{"formula": "fluorite-type CoSi2", "sg": "Fm-3m", "case": "+6.75% shear strain between [110] and [001]", "xc": "DFT-HSE06", "remark": "without LO-TO splitting", "top zone-centre optical mode [1/cm]": 366}
{"formula": "PbZn₄SSe₄", "sg": "R3m, rhombohedral", "case": "constrained to the CdZn₄SSe₄ lattice", "xc": "MACE-MPA-0 (machine-learned potential)", "remark": "without LO-TO splitting", "top zone-centre optical mode [1/cm]": 317}
{"formula": "TiSeTe", "sg": "P6₃mc, hexagonal", "xc": "rVV10", "remark": "without LO-TO splitting", "top zone-centre optical mode [1/cm]": 285}
{"formula": "ordered Al₀.₅In₀.₅WO₄", "sg": "P3̄m1, trigonal", "xc": "DFT-PBEsol", "remark": "without LO-TO splitting", "top zone-centre optical mode [1/cm]": 1024}
{"formula": "intermetallic NbMoPd", "sg": "P4/nmm, tetragonal", "xc": "DFT-PBEsol", "remark": "without LO-TO splitting", "top zone-centre optical mode [1/cm]": 264}
{"formula": "M'-type lutetium orthotantalate", "xc": "DFT-r2SCAN", "remark": "without LO-TO splitting", "top zone-centre optical mode [1/cm]": 821}
{"formula": "ordered Ga₀.₂₅Al₀.₇₅P₀.₇₅Sb₀.₂₅", "sg": "Cm, monoclinic", "case": "-2% [010] uniaxial strain", "xc": "PET-OMat-S (machine-learned potential)", "remark": "without LO-TO splitting", "top zone-centre optical mode [1/cm]": 412}
{"formula": "BaMgAsBr", "sg": "P4/nmm, tetragonal", "xc": "vdW-DF3-opt1", "remark": "without LO-TO splitting", "top zone-centre optical mode [1/cm]": 267}
{"formula": "orthorhombic nickel monogermanide", "case": "(001) in-plane biaxial strain of -2%", "xc": "DFT-PBEsol", "remark": "without LO-TO splitting", "top zone-centre optical mode [1/cm]": 292}
{"formula": "Ba₄Hg₂BiAsSb₂", "sg": "Pm, monoclinic", "xc": "DFT-r2SCAN", "remark": "without LO-TO splitting", "top zone-centre optical mode [1/cm]": 157}
{"formula": "H-phase Ti₂AlN", "case": "(0001) in-plane biaxial strain of -1%", "xc": "DFT-HSE06", "remark": "without LO-TO splitting", "top zone-centre optical mode [1/cm]": 632}
{"formula": "AcAgOTe", "sg": "P4/nmm, tetragonal", "xc": "MACE-MPA-0+D3(BJ) (machine-learned potential)", "remark": "without LO-TO splitting", "top zone-centre optical mode [1/cm]": 437}
{"formula": "TeS", "sg": "P1, triclinic", "case": "(001) in-plane biaxial strain of -1%", "xc": "DFT-r2SCAN", "remark": "doubtful: it relaxed to a cell whose proportions differ from the given one's by over 8%; without LO-TO splitting", "top zone-centre optical mode [1/cm]": 428}
{"formula": "Hf2SSe2Te", "sg": "P3m1", "xc": "rVV10", "remark": "without LO-TO splitting", "top zone-centre optical mode [1/cm]": 281}
{"formula": "HfSn₂S₅Se", "sg": "Cm, monoclinic", "case": "uniaxial [001] strain of -4.5%, laterally clamped", "xc": "rVV10", "remark": "without LO-TO splitting", "top zone-centre optical mode [1/cm]": 321}
{"formula": "β-elemental tin", "sg": "I4₁/amd, tetragonal", "xc": "DFT-r2SCAN", "remark": "without LO-TO splitting", "top zone-centre optical mode [1/cm]": 126, "measured": "highest zone-centre phonon 125.1 cm⁻¹ (beta-Sn, body-centred tetragonal, 300 K, Raman scattering)"}